crystal & symmetry & case & experimental value & functional & result \\
\hline
NiGeS & Pca2_1, No. 29 & - & - & HSE06 & computed band gap 0.39 eV \\
Mg13Se7S6 & R-3, No. 148 & - & - & r2SCAN & formation energy -1.55 eV per atom \\
Sn3HfO8 & Pmmm, No. 47 & temperature: 300 & - & r2SCAN & lattice thermal conductivity in its best direction at 300 K by the Boltzmann equation in r2SCAN 44.30 W/(m K); mean lattice thermal conductivity with one isotope of each element at 300 K by the Boltzmann equation in r2SCAN 32.73 W/(m K); share of the heat-carrying phonons' scattering that is by four-phonon collisions at 300 K by the Boltzmann equation in r2SCAN 4.0 %; free path beyond which half of the heat is carried at 300 K by the Boltzmann equation in r2SCAN 65.3 nm; lattice thermal conductivity along a at 300 K by the Boltzmann equation in r2SCAN 24.80 W/(m K); lattice thermal conductivity along b at 300 K by the Boltzmann equation in r2SCAN 26.05 W/(m K) \\
Zn2InPS2 & Cmc21 & temperature: 300 & - & HSE06 & lattice thermal conductivity along c at 300 K by the Boltzmann equation in HSE06 23.59 W/(m K) \\
Sr3Bi2S5F2 & Imm2 & - & - & HSE06 & computed band gap 1.21 eV \\
Os3Ti3Si2P & P-62m, No. 189 & - & - & r2SCAN+rVV10 & volume 14.1 Å³ per atom \\
Zr2ScN3 & Immm, No. 71 & - & - & r2SCAN & magnetic moment 0.00 μB per atom \\
NbFeO4 & P2_1/c, No. 14 & - & NbFeO4 (monoclinic, ordered wolframite type, P2/c): highest zone-centre phonon = 818 cm⁻¹ (powder, Raman) & a learned potential, harmonic, on a structure that the potential relaxed and DFT didn't & lowest optical phonon at Γ (negative if imaginary) by a learned potential -79 cm⁻¹; highest phonon at Γ without the LO shift by a learned potential 855 cm⁻¹; lowest phonon among the waves that double the cell (negative if imaginary) by a learned potential -64 cm⁻¹; most imaginary phonon (negative, or 0 if there is none) by a learned potential -79 cm⁻¹; top of the phonon spectrum by a learned potential 857 cm⁻¹ \\
B2AsP & P-4m2 & - & - & G0W0@r2SCAN (with r2SCAN's spin-orbit coupling added) & computed least direct gap by G0W0 with spin-orbit coupling 2.14 eV; computed excess of the least direct gap over the band gap by G0W0 with spin-orbit coupling 0.18 eV \\
Be2ZnO3 & Cmc2_1, No. 36 & (010)-oriented surface & - & r2SCAN & surface energy 1.33 J/m² \\
Zr4BeB7 & P6/mmm & (10-11) surface & - & r2SCAN & work function 3.98 eV \\
Bi3PbLi3Te7 & R3, No. 146 & - & - & r2SCAN & bulk modulus 26 GPa \\